{"compound": "WNb4", "space_group": "I4/m, No. 87", "system": "+1.5% biaxial strain parallel to (001)", "method": "vdW-DF3-opt2", "V/N [Å³/atom]": 17.5}
{"compound": "Al2GaN3", "space_group": "Immm, No. 71", "system": "pressurized to 2 GPa", "method": "r2SCAN", "V/N [Å³/atom]": 8.6}
{"compound": "AlYLaZn", "space_group": "F-43m, No. 216", "method": "AM05", "V/N [Å³/atom]": 24.3}
{"compound": "NbHfSe4", "space_group": "P2/m, No. 10", "method": "optB88-vdW", "V/N [Å³/atom]": 24.2}
{"compound": "CuSr2Si", "space_group": "R3m, No. 160", "method": "MACE-MPA-0 (machine-learned potential)", "V/N [Å³/atom]": 31.7}
{"compound": "SnTiS4", "space_group": "P3m1, No. 156", "system": "-2% biaxial strain parallel to (0001)", "method": "PET-OMat-S+D3(BJ) (machine-learned potential)", "V/N [Å³/atom]": 20.2}
{"compound": "SnCd2Mg", "space_group": "P4/mmm, No. 123", "method": "r2SCAN", "V/N [Å³/atom]": 22.6}
{"compound": "CrSnInF6", "space_group": "P3, No. 143", "method": "LDA", "V/N [Å³/atom]": 14.5}
{"compound": "ZnCd3RbPAs2", "space_group": "Pmm2, No. 25", "method": "PET-OMAD-S (machine-learned potential)", "V/N [Å³/atom]": 24.3}
{"compound": "In4SSe", "space_group": "C2/m, No. 12", "system": "+1% biaxial strain parallel to (001)", "method": "PBEsol", "V/N [Å³/atom]": 25.5}
{"compound": "spinel cadmium gallium oxide", "space_group": "Fd-3m, No. 227", "method": "PBEsol", "V/N [Å³/atom]": 11.4}
{"compound": "Fe2CrCSn", "space_group": "P4/mmm", "system": "+3% uniaxial strain along [001]", "method": "HSE06", "remark": "doubtful", "V/N [Å³/atom]": 14.5}
{"compound": "SnMnRb2S4", "space_group": "I-42m, No. 121", "method": "r2SCAN+rVV10", "V/N [Å³/atom]": 26.2}
{"compound": "TiSSe", "space_group": "P3m1, No. 156", "method": "HSE06+D3(BJ)", "V/N [Å³/atom]": 19.5}
{"compound": "Ba3SiO5", "space_group": "I4/mcm", "lab value": "volume = 16.62 Å³/atom (diffraction)", "method": "r2SCAN+D3(BJ)", "V/N [Å³/atom]": 16.5}
{"compound": "TiGeSi", "space_group": "P4/mmm", "method": "r2SCAN", "V/N [Å³/atom]": 15.1}
{"compound": "Ag2CuPt", "space_group": "P4mm, No. 99", "method": "MACE-MPA-0 (machine-learned potential)", "V/N [Å³/atom]": 15.9}
{"compound": "InCsS2", "space_group": "R-3m, No. 166", "method": "PET-OMAD-S (machine-learned potential)", "V/N [Å³/atom]": 26.2}
{"compound": "zinc-blende BeSe", "space_group": "F-43m", "system": "at 10 GPa", "method": "PBEsol", "V/N [Å³/atom]": 15.2}
{"compound": "VTaGe", "space_group": "P4/nmm, No. 129", "method": "LDA", "V/N [Å³/atom]": 14.7}
{"compound": "Pd2YGe2", "space_group": "I4/mmm, No. 139", "system": "uniaxial strain ε = +1% along [100]", "method": "GAM", "V/N [Å³/atom]": 18.8}
{"compound": "L12 trinickel silicide", "system": "uniaxial strain ε = -1% along [110]", "method": "r2SCAN-L", "V/N [Å³/atom]": 10.5}
{"compound": "ZnMg7O8", "space_group": "Cmmm, No. 65", "method": "PBEsol", "V/N [Å³/atom]": 9.4}
{"compound": "Bi4Se2S", "space_group": "R-3m, No. 166", "method": "GFN1-xTB (tight binding)", "V/N [Å³/atom]": 26.5}
{"compound": "Mg5OTe4", "space_group": "I-4m2, No. 119", "method": "MACE-MPA-0 (machine-learned potential)", "V/N [Å³/atom]": 28.1}
{"compound": "Al3Co", "space_group": "Cmcm, No. 63", "method": "PBEsol", "V/N [Å³/atom]": 13.5}
{"compound": "SnRhTi", "space_group": "P63/mmc, No. 194", "method": "PET-OMAD-S (machine-learned potential)", "V/N [Å³/atom]": 16.4}
{"compound": "InTe", "space_group": "Fm-3m", "lab value": "volume = 29.22 Å³/atom (diffraction)", "method": "HSE06", "V/N [Å³/atom]": 30.1}
{"compound": "AlInSb2", "space_group": "P-4m2, No. 115", "system": "+1.6% biaxial strain parallel to (001)", "method": "LDA", "V/N [Å³/atom]": 31.3}
{"compound": "HfInF5", "space_group": "Imm2, No. 44", "method": "PBEsol", "V/N [Å³/atom]": 21.2}
{"compound": "NaAg2ScCl6", "space_group": "R-3", "system": "+2% uniaxial strain along [1-100]", "method": "PET-OMat-S+D3(BJ) (machine-learned potential)", "V/N [Å³/atom]": 23.6}
{"compound": "CaMgO2", "space_group": "R-3m, No. 166", "system": "-1.6% biaxial strain parallel to (0001)", "method": "LDA", "V/N [Å³/atom]": 10.9}